- LuNiCuZn (R3m): r²SCAN volume per atom 16 Å³/atom
- Sc2AsSe (P4/mmm): TPSS volume per atom 20 Å³/atom
- Mg₄TiSiO₈ (F4̄3m, cubic): LDA volume per atom 10 Å³/atom
- orthorhombic CaZrO₃: r²SCAN volume per atom 13 Å³/atom [expt.: volume = 12.87 Å³/atom (diffraction)]
- TiAs (P6₃/mmc, hexagonal), under 5 GPa: LAK volume per atom 17 Å³/atom
- AcCuSeO₆ (P312, trigonal): HSE06 volume per atom 13 Å³/atom
- In3BiTe2 (C2/m): PBEsol volume per atom 29 Å³/atom
- SrO2 (Immm): r²SCAN volume per atom 15 Å³/atom [expt.: SrO2 (I4/mmm): volume = 13.76 Å³/atom (diffraction)]
- SrLa₂Te₂F₄ (I4/mmm, tetragonal): vdW-DF2 volume per atom 23 Å³/atom
- IrO₃ (P6₃22, hexagonal): MACE-MPA-0 (machine-learned potential) volume per atom 11 Å³/atom
- Lu2O2HF (R3m): PBEsol volume per atom 12 Å³/atom
- MgBi2 (I4122): PET-OMAD-S (machine-learned potential) volume per atom 32 Å³/atom
- Li₂GeN₂ (I4/mmm, tetragonal): AM05 volume per atom 15 Å³/atom
- ordered ThNBr₀.₅Cl₀.₅ (P4mm, tetragonal): PET-MAD-S 1.6 (machine-learned potential) volume per atom 21 Å³/atom
- AgIn₂SbTe₂ (I4̄m2, tetragonal): PET-OMAD-S (machine-learned potential) volume per atom 34 Å³/atom
- Zn4STe3 (R3m): r²SCAN volume per atom 26 Å³/atom
- TaAl₃ (P4/mmm, tetragonal): r²SCAN volume per atom 16 Å³/atom [expt.: TaAl3 (I4/mmm): volume = 15.75 Å³/atom (293 K, diffraction)]
- ordered In₀.₅Al₀.₅BN₂ (Pmm2, orthorhombic): r²SCAN+SOC volume per atom 9 Å³/atom
- Mg₂Al₂S₃Te₂ (P3̄m1, trigonal), under 3 GPa: r²SCAN+D4 volume per atom 22 Å³/atom
- Ba₂Zn₂O₂SeTe (P3m1, trigonal): r²SCAN volume per atom 24 Å³/atom
- magnesite (MgCO3) (R-3c): PET-OMat-S+D3(BJ) (machine-learned potential) volume per atom 9 Å³/atom [expt.: volume = 9.30 Å³/atom (diffraction)]
- InGa₂S₂Se (Cm, monoclinic): r²SCAN+rVV10+SOC volume per atom 25 Å³/atom
- WSi (P2₁3, cubic): MS1 volume per atom 14 Å³/atom
- beta-Ga2O3 (C2/m), -0.8% uniaxial strain along [100]: vdW-DF2 volume per atom 12 Å³/atom [expt.: unstrained Ga2O3 (C2/m): volume = 10.44 Å³/atom (273 K, diffraction)]
- Ga2Te5 (I4/m), +0.75% uniaxial strain along [100]: r²SCAN volume per atom 33 Å³/atom
- YZrF₆ (Fm3̄m, cubic), under uniaxial strain of +1% in the [110] direction: HSE06 volume per atom 20 Å³/atom
- RbNaLiP (R3m, rhombohedral): HSE06 volume per atom 28 Å³/atom
- ordered BeSe₀.₂₅Te₀.₇₅ (P4̄m2, tetragonal): LDA volume per atom 20 Å³/atom
- sphalerite-type CdSe, (110) plane strained biaxially by +1.2%: r²SCAN volume per atom 29 Å³/atom [expt.: unstrained CdSe (P63mc): volume = 28.05 Å³/atom (diffraction)]
- ScInAl2N4 (P-4m2): SCAN volume per atom 13 Å³/atom
- 10H-SiC (P3m1, trigonal), under 4 GPa: OFR2 volume per atom 10 Å³/atom [expt.: SiC (P3m1) at ambient pressure: volume = 10.34 Å³/atom (diffraction)]
- AgTl₃As₂Se₂ (P4̄m2, tetragonal): PET-OMAD-S (machine-learned potential) volume per atom 29 Å³/atom